Compound & Symmetry & Case & Theory & Result & experiment \\
\hline
NaLaS2 & R-3m & - & r²SCAN & lattice parameter along the a axis 4.225 angstrom; lattice constant c 19.84 angstrom; calculated density 3.671 g/cm^3; average nearest-neighbour interatomic distance 2.923 angstrom; average distance d_avg from S to the 6 nearest atoms 2.948 angstrom & - \\
Ti3GaN & P4/mbm & - & PBEsol & lattice parameter along the a axis 5.657 angstrom; lattice constant c 4.182 angstrom; calculated density 5.643 g/cm^3; average nearest-neighbour interatomic distance 2.170 angstrom & - \\
Mg4ZnCdO6 & C2/m & - & PBEsol & lattice parameter along the a axis 15.88 angstrom; length of lattice vector b 3.042 angstrom; lattice constant c 5.288 angstrom; calculated density 5.109 g/cm^3; average nearest-neighbour interatomic distance 2.114 angstrom; lattice angle β of the conventional cell 109.3 ° & - \\
YBi3O4Se2 & Amm2 & - & r²SCAN & lattice parameter along the a axis 5.473 angstrom; length of lattice vector b 5.473 angstrom; lattice constant c 12.24 angstrom; calculated density 8.495 g/cm^3; average nearest-neighbour interatomic distance 2.464 angstrom; minimum first-shell distance around Se 3.190 angstrom & - \\
CsRbAuP & Ama2 & - & r²SCAN & lattice parameter along the a axis 6.596 angstrom; length of lattice vector b 7.626 angstrom; lattice constant c 10.63 angstrom; calculated density 5.545 g/cm^3; average nearest-neighbour interatomic distance 2.977 angstrom; average distance d_avg from P to the 2 nearest atoms 2.401 angstrom & - \\
1T-HfS2 & P-3m1 & at 1 GPa & r²SCAN+D3(BJ) & lattice parameter along the a axis 3.605 angstrom; lattice constant c 5.748 angstrom; calculated density 6.228 g/cm^3; average nearest-neighbour interatomic distance 2.528 angstrom; minimum first-shell distance around S 2.528 angstrom; longest center-to-vertex distance in the S coordination polyhedron 2.528 angstrom & HfS2 (hexagonal, P-3m1) at ambient pressure: density = 6 g/cm³; HfS2 (octahedral coordination, P-3m1) at ambient pressure: a = 3.635, c = 5.837 Å \\
MoFe3Si2 & P4/mmm & - & r²SCAN & lattice parameter along the a axis 2.714 angstrom; lattice constant c 8.966 angstrom; calculated density 8.038 g/cm^3; average nearest-neighbour interatomic distance 2.380 angstrom; average distance d_avg from Mo to the 12 nearest atoms 2.651 angstrom & - \\
ordered Ge0.5Si3.5C & R3m & - & r²SCAN & lattice parameter along the a axis 3.573 angstrom; lattice constant c 44.53 angstrom; calculated density 2.968 g/cm^3; average nearest-neighbour interatomic distance 2.122 angstrom; minimum first-shell distance around C 1.900 angstrom; longest center-to-vertex distance in the C coordination polyhedron 2.152 angstrom & - \\
Mg2SiO4 & Fd-3m & -1.5% uniaxial strain along [111] & r²SCAN & lattice parameter along the a axis 8.029 angstrom; calculated density 3.611 g/cm^3; average nearest-neighbour interatomic distance 1.771 angstrom; minimum first-shell distance around Si 1.659 angstrom; longest center-to-vertex distance in the Si coordination polyhedron 1.663 angstrom; average Poisson strain 0.325 % & unstrained Mg2SiO4 (ringwoodite, Fd-3m): density = 3.56 g/cm³; unstrained Mg2SiO4 (γ, spinel type (ringwoodite), Fd-3m): a = 8.065 Å (single crystal) \\
TiMoN2 & Pmmn & - & r²SCAN & lattice parameter along the a axis 2.876 angstrom; length of lattice vector b 5.399 angstrom; lattice constant c 4.975 angstrom; calculated density 7.386 g/cm^3; average nearest-neighbour interatomic distance 2.127 angstrom & - \\
AgAl4 & R-3m & - & r²SCAN & lattice parameter along the a axis 2.873 angstrom; lattice constant c 33.97 angstrom; calculated density 4.426 g/cm^3; average nearest-neighbour interatomic distance 2.804 angstrom; minimum first-shell distance around Ag 2.814 angstrom; longest center-to-vertex distance in the Ag coordination polyhedron 2.873 angstrom & - \\
Cd4HgSSe4 & R3m & +1.6% biaxial strain in the (0001) plane & HSE06 & lattice parameter along the a axis 4.382 angstrom; lattice constant c 52.13 angstrom; calculated density 5.737 g/cm^3; average nearest-neighbour interatomic distance 2.642 angstrom; minimum first-shell distance around Cd 2.558 angstrom; longest center-to-vertex distance in the Cd coordination polyhedron 2.670 angstrom & - \\
delafossite PdCoO2 & R-3m & +1% uniaxial strain along [0001] & r²SCAN & lattice parameter along the a axis 2.818 angstrom; lattice constant c 17.93 angstrom; calculated density 7.974 g/cm^3; average nearest-neighbour interatomic distance 1.925 angstrom; minimum first-shell distance around Pd 2.016 angstrom; longest center-to-vertex distance in the Pd coordination polyhedron 2.016 angstrom & unstrained PdCoO2 (delafossite 3R, R-3m): a = 2.831, c = 17.746 Å (hexagonal setting, powder X-ray diffraction) \\
Pt4AgTiCu4 & Pmmm & -1.5% biaxial strain in the (100) plane & r²SCAN & lattice parameter along the a axis 2.880 angstrom; length of lattice vector b 3.514 angstrom; lattice constant c 13.70 angstrom; calculated density 14.26 g/cm^3; average nearest-neighbour interatomic distance 2.639 angstrom; minimum first-shell distance around Pt 2.620 angstrom & - \\
LaPdGe2Si & I4mm & - & r²SCAN & lattice parameter along the a axis 4.479 angstrom; lattice constant c 9.753 angstrom; calculated density 7.105 g/cm^3; average nearest-neighbour interatomic distance 2.609 angstrom & - \\
Li3RhO4 & Cmmm & +2% biaxial strain in the (010) plane & HSE06 & lattice parameter along the a axis 6.036 angstrom; length of lattice vector b 7.808 angstrom; lattice constant c 3.039 angstrom; calculated density 4.352 g/cm^3; average nearest-neighbour interatomic distance 1.930 angstrom; minimum first-shell distance around Li 1.960 angstrom & - \\
ordered Y2Si1.5Ge0.5O7 & Pm & - & r²SCAN & lattice parameter along the a axis 5.075 angstrom; length of lattice vector b 8.106 angstrom; lattice constant c 7.398 angstrom; calculated density 4.252 g/cm^3; average nearest-neighbour interatomic distance 1.747 angstrom; lattice angle β of the conventional cell 109.1 ° & - \\
Hf4SnPbAs6 & I-42m & - & PBEsol & lattice parameter along the a axis 5.408 angstrom; lattice constant c 16.37 angstrom; calculated density 10.33 g/cm^3; average nearest-neighbour interatomic distance 2.751 angstrom; minimum first-shell distance around Sn 2.704 angstrom; longest center-to-vertex distance in the Sn coordination polyhedron 2.987 angstrom & - \\
Sc3PdO & I4/mcm & - & r²SCAN & lattice parameter along the a axis 6.090 angstrom; lattice constant c 8.829 angstrom; calculated density 5.220 g/cm^3; average nearest-neighbour interatomic distance 2.318 angstrom & - \\
AcSBr & P4/nmm & -1.2% uniaxial strain along [001] & r²SCAN & lattice parameter along the a axis 5.140 angstrom; lattice constant c 7.251 angstrom; calculated density 5.877 g/cm^3; average nearest-neighbour interatomic distance 3.093 angstrom; minimum first-shell distance around S 2.966 angstrom; longest center-to-vertex distance in the S coordination polyhedron 2.966 angstrom & - \\
BaPtZn & P63/mmc & - & r²SCAN & lattice parameter along the a axis 4.434 angstrom; lattice constant c 9.187 angstrom; calculated density 8.446 g/cm^3; average nearest-neighbour interatomic distance 2.853 angstrom; minimum first-shell distance around Pt 2.560 angstrom; longest center-to-vertex distance in the Pt coordination polyhedron 2.560 angstrom & - \\
CaAg2Te2 & P-3m1 & - & r²SCAN & lattice parameter along the a axis 4.586 angstrom; lattice constant c 7.587 angstrom; calculated density 6.142 g/cm^3; average nearest-neighbour interatomic distance 2.915 angstrom & - \\
YAgSeS & P3m1 & +0.5% biaxial strain in the (0001) plane & r²SCAN & lattice parameter along the a axis 4.124 angstrom; lattice constant c 20.30 angstrom; calculated density 5.127 g/cm^3; average nearest-neighbour interatomic distance 2.637 angstrom; minimum first-shell distance around Se 2.571 angstrom; longest center-to-vertex distance in the Se coordination polyhedron 2.908 angstrom & - \\
MgIn2 & R32 & - & r²SCAN & lattice parameter along the a axis 5.696 angstrom; lattice constant c 15.56 angstrom; calculated density 5.786 g/cm^3; average nearest-neighbour interatomic distance 3.188 angstrom & - \\